First-principles data

Bi5SbTe9 (space group #8) was studied in PBE0@PBE, where its theoretical smallest direct gap equals 1.041 eV. Within DFT-r2SCAN, W on a lattice site in molybdenum (space group #229) (3.12% W doping) (remark: doubtful) is found to have a density of states within about 0.4 eV of the Fermi level of 0.629 states/eV per atom. A (11-20) film of germanium(II) telluride (with a thickness of about 8 Å) was studied in DFT-PBE, where its ionization potential equals 4.8 eV. Within DFT-PBE, In4Sb3P (space group #215) (remark: doubtful) is found to have a Poisson's ratio (Hill average) of 0.335, a Vickers hardness (empirical estimate) of 2.353 GPa, a longitudinal speed of sound in a polycrystal of 3.442 km/s, a transverse speed of sound in a polycrystal of 1.713 km/s and an elastic Debye temperature of 177.7 K. Within HSE06@PBE, CaSnF6 (space group #148) is found to have a theoretical widest gap near the Fermi level of 7.729 eV and a theoretical gap between filled and empty levels of 7.729 eV. The (11-20) face of Zn2SSe (space group #160) (4.0 Å thick) was studied in DFT-PBE, where its electron affinity equals 3.4 eV. Within SevenNet-l3i5 (machine-learned potential), Th4As3PTe4 (space group #121) is found to have a shear modulus (Hill average) of 23.02 GPa, a Young's modulus (Hill average) of 62.20 GPa, a highest zone-centre vibration of the computed cell of 238.9 cm⁻¹, a Poisson's ratio (Hill average) of 0.351, a longitudinal speed of sound in a polycrystal of 3.415 km/s and a transverse speed of sound in a polycrystal of 1.637 km/s. I substituting for Se in cubic palladium diselenide (1 in every 16 substituted) was studied in DFT (LDA), where its density of states within about 0.4 eV of the Fermi level equals 0.575 states/eV per atom. A (110) film of CaAu2Cd (about 7 Å thick, with indium in place of the outermost calcium) was studied in WC, where its theoretical band gap equals 0.0 eV. FeCoNi (space group #156) was studied in DFT (LDA), where its density of states within about 0.4 eV of the Fermi level equals 1.338 states/eV per atom, its spin polarisation near the Fermi level equals -35.36 % and its largest spin moment on one atom equals 2.247 μB. Within DFT (LDA), the (010) face of TaNbP2 (space group #44) (8.4 Å thick) is found to have a theoretical band gap of 0.0 eV. A neutral P-on-Sb antisite (site 2 of 2) in In4PAsSb2 (space group R3m) (32-atom cell) was studied in DFT-PBEsol, where its mean outward shift of the defect site's first shell of neighbours equals -0.184 Å and its largest shift of a host atom equals 0.204 Å. Within DFT-PBEsol, Ti2Mo3 (space group #12) is found to have a theoretical band gap of 0.0 eV. The (110) face of rock-salt caesium fluoride (17.1 Å thick) was studied in PBE+D3, where its ionization potential equals 4.5 eV. When Si3N4 (amorphous) is measured, the electron affinity is 2.1 eV. Within DFT-PBEsol, the (0001) face of beta-trisilicon tetranitride (space group #176) (5.8 Å thick) is found to have an electron affinity of 3.9 eV. Within DFT-PBEsol, Hg2TeS (space group P-4m2) is found to have an energy of mixing from HgTe and HgS in the F-43m structure of 31.09 meV/atom. The (010) face of SnGeSTe (space group #8) (4.2 Å thick) was studied in DFT-PBEsol, where its ionization potential equals 4.9 eV. Within DFT-r2SCAN, Janus PtSSe (remark: doubtful: it includes the strain energy of another functional's geometry) is found to have an energy of formation of -0.4 eV per atom. Within DFT-r2SCAN, TiGeO4 (space group P63mc) (remark: doubtful: it includes the strain energy of another functional's geometry) is found to have an energy of mixing from TiO2 and GeO2 in the P63/mmc structure of -54.02 meV/atom. Within PBE0@PBE, PbSO3 (space group P21/m) is found to have a theoretical widest gap near the Fermi level of 5.153 eV and a theoretical gap between filled and empty levels of 5.153 eV. The (001) face of Nb3N5 (space group #63) (10.3 Å thick) was studied in DFT-PBE, where its mean distance to the nearest neighbour equals 1.946 Å, its distance between the film's outermost nuclei equals 9.150 Å and its shortest distance between two atoms equals 1.846 Å. Within DFT-PBEsol, Co2AsI (space group #187) is found to have a density of states within about 0.2 eV of the Fermi level of 0.823 states/eV per atom and a mean Fermi velocity of 2.879 10⁵ m/s. Within DFT-PBE, the (010) face of PdNiSi2 (space group #26) (11.9 Å thick) is found to have a mean distance to the nearest neighbour of 2.350 Å, a distance between the film's outermost nuclei of 10.69 Å and a shortest distance between two atoms of 2.306 Å. Within DFT-r2SCAN, the (010) surface of In2AlGaP4 (space group Cm) (4.0 Å film) is found to have a surface energy of 0.7 J/m². A neutral In-on-Ga antisite defect in InGa (space group #221) (32-atom supercell, Ga-rich conditions) was studied in DFT-r2SCAN, where its defect formation energy equals -0.4 eV. The (010) face of Zr3TiN2 (space group #38) (15.4 Å thick) was studied in DFT-PBE, where its surface energy equals 2.1 J/m². Within DFT-PBE, the (100) surface of WTiO4 (space group I-4m2) (5.9 Å film) is found to have a work function of 4.4 eV. In experiments on Si (Fd-3m), the volume is 20.02 Å³/atom (300 K, diffraction). Within MEAM (force field), diamond cubic elemental silicon (space group #227) is found to have a volume of 20 Å³ per atom. Within DFT-PBE, the (10-10) face of LuSc2N3 (space group #164) (5.6 Å thick) is found to have a work function of 3.9 eV. Within DFT-PBEsol, a sheet of HfSSe (space group P3m1) (2 layers) is found to have a theoretical smallest direct gap of 1.501 eV. Within revPBE+D3(BJ), Al2AsP (space group #115) is found to have a highest zone-centre vibration of the computed cell of 433.9 cm⁻¹ and an energy of mixing from AlP and AlAs in the F-43m structure of 6.771 meV/atom. A neutral Mg vacancy (5-fold site) in Mg5Hg3 (space group #193) (32-atom supercell, Mg-rich conditions) was studied in SCAN (remark: doubtful: it includes the strain energy of another functional's geometry), where its defect formation energy equals 1.5 eV.